Calculated properties

At the r²SCAN level, mu-Ta6Ni7 shows a volume per atom of 13.6 Å^3/atom.
Experimentally, FeO (R-3m) has a volume of 10.07 Å³/atom (8 K, diffraction). According to r2SCAN+U, FeO (P42/mmc) has a volume per atom of 12.2 Å^3/atom.
According to r2SCAN+rVV10, ScAs3Se6 (P2/m) has a volume per atom of 24.4 Å^3/atom.
At the r²SCAN level, trigonal AlGe3MoN5 (P-3m1, No. 164) shows a volume per atom of 12.8 Å^3/atom.
At the r²SCAN level, cubic Fe-Pd-Pt compound FePd6Pt (Fm-3m, No. 225) shows a volume per atom of 14.7 Å^3/atom.
At the HSE06 level, Cs3CoFe3O8 (P1) shows a volume per atom of 19.6 Å^3/atom.
At the r2SCAN+rVV10 level, orthorhombic Ga3SbAs2 (C222_1, No. 20) shows a volume per atom of 24.4 Å^3/atom.
According to r2SCAN+U, monoclinic lithium vanadium oxide LiVO2 (C2/m, No. 12) has a volume per atom of 8.9 Å^3/atom.
According to r2SCAN+rVV10, orthorhombic Na4WSe4S (Pnma, No. 62) has a volume per atom of 25.2 Å^3/atom.
According to r2SCAN+rVV10, triclinic bismuth molybdenum oxide BiMoO3 (P-1, No. 2) has a volume per atom of 15.3 Å^3/atom.
According to r²SCAN, cubic Sr3Y2Ge3O12 (Ia-3d, No. 230) has a volume per atom of 14.1 Å^3/atom.
According to r2SCAN+U, FeAlRh2O6 (R3) has a volume per atom of 10.0 Å^3/atom.